First-principles data

PBEsol gives TiTa2Nb3N6 (Cm) (+4.5% shear strain between [001] and [010]) a density of states within about 0.4 eV of the Fermi level of 0.361 states/eV per atom, an energy relative to the unstrained cell of 11.34 meV/atom and a shear stress of 7.794 GPa.
HSE06 gives In3GaAs4 (P-43m) a calculated smallest direct gap of 0.267 eV. When In0.75Ga0.25As (alloy, F-43m) is measured, the band gap is 0.57 eV (12 K, band-to-band photoluminescence peak).
r2SCAN predicts that Fe6PbO8 (No. 139) has a net moment of 0.0 μB/atom.
GFN1-xTB (tight binding) gives Co3Ni2Si10 (C2/m) (+2.25% shear strain between [100] and [010]) an energy relative to the unstrained cell of 0.307 meV/atom and a shear stress of 0.419 GPa.
PBEsol+D3(BJ) gives ordered Hg0.5Zn0.5S (No. 8) ((010)-plane biaxial strain: -0.75%) a volume of 22 Å³/atom.
HSE03 predicts that B4Sb3P (No. 215) has a calculated band gap of 1.2 eV.
vdW-DF-C09 predicts that Al8BC5 (No. 166) (remark: doubtful) has a density of states within about 0.4 eV of the Fermi level of 0.168 states/eV per atom.
PET-OMat-S (machine-learned potential) predicts that half-Heusler TaFeSb ((001)-plane biaxial strain: -1%) has an energy relative to the unstrained cell of 4.084 meV/atom and a mean in-plane stress, positive in tension of -3.745 GPa.
r2SCAN gives Cs2LiLaF6 (No. 225) (remark: without LO-TO splitting) a top optical phonon of 439 cm-1.
PBE0@PBE predicts that SnTeO4 (No. 65) has a calculated smallest direct gap of 3.441 eV.
r2SCAN predicts that SnC (No. 186) (+3% (0001) biaxial strain, out-of-plane dimension fixed) has a hole mass (harmonic mean over directions) of 0.156 m_e and a mean in-plane stress, positive in tension of 9.242 GPa.
PBE predicts that GaAlP2 (Cm) has a lattice constant a of 20.16 Å, a lattice constant b of 3.887 Å, a lattice constant c of 6.389 Å, a density of 3.157 g/cm³, a mean distance to the nearest neighbour of 2.380 Å and a β of the conventional cell of 90.00 °.
PBE predicts that HfNbTi2O8 (No. 8) (remark: doubtful: it includes the strain energy of another functional's geometry) has an energy of formation of -3.0 eV/atom.
LDA gives Co (Im-3m) a volume of 10 Å³/atom. Measurements on Co (Fm-3m) find a volume of 11.17 Å³/atom (diffraction).
LDA predicts that ScAlP2 (No. 156) has a calculated band gap of 1.5 eV.
PET-OMat-S (machine-learned potential) gives half-Heusler TiNiSi a lowest optical phonon at the zone centre (negative if imaginary) of 292.8 cm⁻¹.
r2SCAN gives Ge2Sc2Te5 (No. 164) (remark: doubtful: it includes the strain energy of another functional's geometry) an energy of formation of -0.8 eV/atom.
PBEsol+U+D3(BJ)-ATM predicts that ordered Hf0.5Ti0.5S2 (No. 11) (remark: without LO-TO splitting) has a top optical phonon of 364 cm-1.
LDA gives CdN2 (No. 139) an energy of formation of 0.5 eV/atom.
PET-OMat-S (machine-learned potential) gives ordered Sn0.5Ge0.5 (No. 8) ((001)-plane biaxial strain: +0.5%) a volume of 24 Å³/atom.
MACE-MPA-0 (machine-learned potential) gives GeSiCSn (R3m) (-1% uniaxial strain along [0001]) a volume of 19 Å³/atom.
PBEsol predicts that MoCrO6 (No. 38) ((001)-plane biaxial strain: +1.5%) has a hole mass (harmonic mean over directions) of 1.514 m_e, an energy relative to the unstrained cell of 3.360 meV/atom and a mean in-plane stress, positive in tension of 2.824 GPa.
PBE predicts that wurtzite CdSe has an elastic constant C33 of 73.30 GPa, an elastic constant C44 of 12.67 GPa, a Poisson's ratio (Hill average) of 0.354, a longitudinal speed of sound in a polycrystal of 3.480 km/s, a transverse speed of sound in a polycrystal of 1.655 km/s and an elastic Debye temperature of 178.7 K. Experimentally, CdSe (P63mc) has a C33 of 84.3 GPa (hexagonal, single crystal, 298 K), a C44 of 13.15 GPa (wurtzite, single crystal, 298 K, adiabatic), a Poisson's ratio of 0.37, a longitudinal speed of sound of 3.57 km/s (single crystal, low temperature, resonant Brillouin scattering), a transverse speed of sound of 1.59 km/s and a Debye temperature of 181 K.
PBEsol predicts that a sheet of HfVTe4 has a work function of 4.8 eV.
r2SCAN predicts that a 2D form of HfTiS2Se2 (uniaxial Δa/a_0 = +1.5% at fixed transverse dimensions, with a the shortest lattice vector) has an electron affinity of 5.5 eV.
MACE-MPA-0 (machine-learned potential) predicts that MnFePt6 (No. 139) has an energy of formation of -0.3 eV/atom.
PBEsol predicts that ZnSiP2 (No. 156) has an energy of formation of -0.2 eV/atom. In the lab, ZnSiP2 (I-42d) shows a formation enthalpy of -123.9 kJ/mol.
PBE+D3(BJ) gives ordered AlTe0.5Se0.5 (No. 160) a mean electron mass of 0.36 m_e.
PBEsol gives wurtzite AlAs (No. 186) a density of 3.692 g/cm³, a lattice constant a of 4.009 Å, a lattice constant c of 6.588 Å and a mean distance from the Al site to its 4 nearest neighbours of 2.460 Å. In the lab, AlAs (F-43m) shows a density of 3.73 g/cm³ (300 K).
LDA gives BAs (No. 194) (+1% (0001) biaxial strain, out-of-plane dimension fixed) (remark: without LO-TO splitting) a top optical phonon of 815 cm-1. As measured, unstrained BAs (zinc blende, F-43m) has a highest zone-centre phonon of 697.7 cm⁻¹ (single crystal, Raman spectroscopy).
LDA predicts that double hexagonal close-packed Mg has a density of states within about 0.2 eV of the Fermi level of 0.424 states/eV per atom.
PBE predicts that Cd2BiBr (No. 187) has a density of states at the Fermi level of 0.490 states/eV per atom and a mean Fermi velocity of 5.495 10⁵ m/s.